Calculated properties

HfZrTiS6 [P312]
functional: HSE06+D3(BJ)
calculated band gap: 1.07 eV

Sr$_6$ZrO$_8$ [Fm$\bar{3}$m, cubic], +1.5% uniaxial strain along [111]
functional: r2SCAN meta-GGA
frequency of the lowest Γ-point optical mode (negative values denote imaginary frequencies): 66.53 cm^-1
orientationally averaged electronic relative permittivity ε$_r$,∞: 3.384
static refractive index n(0) averaged over directions: 1.840
refractive index difference n$_e$ − n$_o$: 0.007

In2Al2AsBi3 [R3m]
functional: DFT (PBEsol)
frequency of the lowest Γ-point optical mode (negative values denote imaginary frequencies): 21.70 cm^-1

LaInTe$_2$ [R3m, rhombohedral], +1% uniaxial strain along [11-20]
functional: DFT (PBEsol)
remark: without LO-TO splitting
highest-frequency Γ mode without LO–TO splitting: 130 cm^-1

Ag$_2$ZnSnS$_3$Se [Cm, monoclinic]
functional: LAK
average volume per atom: 25.0 Å^3/atom

anatase-type zirconia [I4$_1$/amd, tetragonal], -1.2% biaxial strain in the (110) plane
functional: DFT (PBEsol)
average volume per atom: 14.1 Å^3/atom
measured: unstrained ZrO2 (P21/c): volume 11.88 Å³/atom (diffraction)

Y$_2$Pt$_2$Cu [Immm, orthorhombic]
functional: HSE06 hybrid DFT
formation enthalpy: -1.09 eV per atom

Cd$_3$Zn$_3$SeTe$_5$ [P3m1, trigonal], +3% uniaxial strain along [0001]
functional: HSE06 hybrid DFT
remark: without LO-TO splitting
highest-frequency Γ mode without LO–TO splitting: 209 cm^-1

B$_4$N$_3$P [P3m1, trigonal]
functional: r2SCAN meta-GGA
average volume per atom: 7.2 Å^3/atom

ordered Hg$_{0.4}$Cd$_{0.6}$ [C2/m, monoclinic]
functional: DFT (PBEsol)
average distance from the Cd site to its 12 nearest neighbors: 3.182 Å

Pb$_2$Ge$_3$C [Cm, monoclinic], at 2 GPa
functional: HSE06 hybrid DFT
electronic density of states near the Fermi level (within about 0.2 eV): 0.069 states/eV per atom

LiCuGa$_2$Se$_4$ [I$\bar{4}$2m, tetragonal], -0.5% uniaxial strain along [100]
functional: DFT (PBEsol)
frequency of the lowest Γ-point optical mode (negative values denote imaginary frequencies): 66.02 cm^-1

AuSn [Pm-3m]
functional: MACE-MPA-0 (machine-learned potential)
formation enthalpy: -0.06 eV per atom
measured: AuSn (P63/mmc): formation enthalpy -30.5 kJ/mol, or -0.158 eV per atom (at 273 K, by metal solution calorimetry)

carbon (C) [R$\bar{3}$m, rhombohedral], +3.6% uniaxial strain along [0001]
functional: SCAN+rVV10
total energy per atom referenced to zero strain: 1.063 meV atom⁻¹
uniaxial stress (tension positive): 1.192 GPa

Sr$_6$Te$_5$Se [C2/m, monoclinic]
functional: DFT (PBEsol)
orientationally averaged electronic relative permittivity ε$_r$,∞: 6.101
static refractive index n(0) averaged over directions: 2.470

GeSnO [P3m1, trigonal]
functional: DFT-LDA
electronic density of states near the Fermi level (within about 0.2 eV): 0.516 states/eV per atom
average v$_F$: 6.617 10⁵ m/s

CsGaSe$_2$ [C2, monoclinic]
functional: PET-OMAD-S (machine-learned potential)
frequency of the lowest Γ-point optical mode (negative values denote imaginary frequencies): 20.14 cm^-1

ordered HgSe$_{0.25}$Te$_{0.75}$ [Pm, monoclinic], on the lattice of Cd4SeTe3
functional: DFT (PBEsol)
frequency of the lowest Γ-point optical mode (negative values denote imaginary frequencies): 11.56 cm^-1

Zn$_4$AsPN$_6$ [Cm, monoclinic]
functional: DFT-LDA
average volume per atom: 10.6 Å^3/atom

LuScZnIn [I4/mmm, tetragonal]
functional: HSE06 hybrid DFT
bulk modulus: 70 GPa

KAuC$_2$ [P4$_2$/mmc, tetragonal], -2.4% biaxial strain in the (001) plane
functional: HISS
calculated direct gap E$_g$,dir: 2.980 eV

ordered ZnSn$_{0.5}$Ge$_{0.5}$P$_2$ [I$\bar{4}$, tetragonal]
functional: DFT (PBEsol)
calculated band gap: 1.01 eV

Y2ScGaN4 [Pmmm]
functional: MACE-MPA-0+D3(BJ) (machine-learned potential)
bulk modulus: 177 GPa

Ti$_3$NbGa$_2$N$_2$ [P3m1, trigonal]
functional: DFT (PBEsol)
frequency of the lowest Γ-point optical mode (negative values denote imaginary frequencies): 93.90 cm^-1

Sc$_2$SSe$_2$ [Immm, orthorhombic], at 3 GPa
functional: SCAN
calculated direct gap E$_g$,dir: 1.292 eV

CsClBr$_6$ [R$\bar{3}$m, rhombohedral]
functional: DFT (PBEsol)
average volume per atom: 36.1 Å^3/atom

CdCuOS [P4/nmm, tetragonal], -1.5% biaxial strain in the (100) plane
functional: HSE06 hybrid DFT
remark: without LO-TO splitting
highest-frequency Γ mode without LO–TO splitting: 641 cm^-1

magnesium cyanamide (MgCN$_2$) [R$\bar{3}$m, rhombohedral], +2% biaxial strain in the (11-20) plane, other dimensions held
functional: EV93
calculated band gap: 3.93 eV

LaZnAsN [R3m, rhombohedral]
functional: SOGGA
electronic density of states near the Fermi level (within about 0.2 eV): 0.842 states/eV per atom
average v$_F$: 2.646 10⁵ m/s

Zn$_2$Si [Fm$\bar{3}$m, cubic]
functional: DFT-LDA
formation enthalpy: 0.12 eV per atom

Rb2TeSOF4 [Cm]
functional: r2SCAN+D4
remark: doubtful: it includes the strain energy of another functional's geometry
formation enthalpy: -2.04 eV per atom

NaLuBi2O6 [R3]
functional: r2SCAN meta-GGA
formation enthalpy: -1.88 eV per atom